Computed values

Crystal; Space group; System; Theory; Result; measured
alpha-SnS; Pnma; at 4.5 GPa; DFT (r2SCAN); mean atomic volume 22.7 Å³/atom; SnS (Pnma) at ambient pressure: volume = 24.54 Å³/atom (diffraction)
Mo4W5; I4/mmm; ε_biax = -3% in the (100) plane, all other strains zero; HISS; calculated band gap 0.00 eV; -
Cu2HgSiSeTe3; Cm; -; DFT (r2SCAN); "a-axis length 8.556 angstrom; cell length b 8.584 angstrom; c-axis lattice parameter 7.162 angstrom; theoretical density 6.380 g/cm^3; mean NN distance 2.493 angstrom; conventional-cell β 126.0 °"; -
MgMoNi2C; P4/mmm; on the lattice of MgFeNi2C; MVS; "density of states within about 0.2 eV of the Fermi energy 0.572 states/eV per atom; spin polarization P close to the Fermi level -64.80 %; maximum local spin moment 0.708 Bohr magnetons"; -
BiCu2LiS4; I-42m; -; hybrid DFT (HSE06); Θ_D (elastic) 260.4 K; -
Te2O3F2; P-1; (001) biaxial strain, ε = +2%; r2SCAN+D3(BJ); "cell length b 6.367 angstrom; c-axis lattice parameter 6.809 angstrom; theoretical density 5.446 g/cm^3; mean NN distance 1.914 angstrom; minimum distance from O to its nearest neighbors 1.882 angstrom; maximum first-shell bond length around oxygen 2.127 angstrom"; Te2O3F2 (P-1): a = 5.153, b = 6.257, c = 6.888 Å (single crystal, single-crystal X-ray diffraction, on the paper's own axes)
Ga2B2P3Sb; R3m; -; DFT-PBEsol; min. optical phonon freq. at Γ (imag. as negative) 66.79 1/cm; -
Sn2Mg2Se3Te; Cm; -; AM05; mean atomic volume 25.4 Å³/atom; -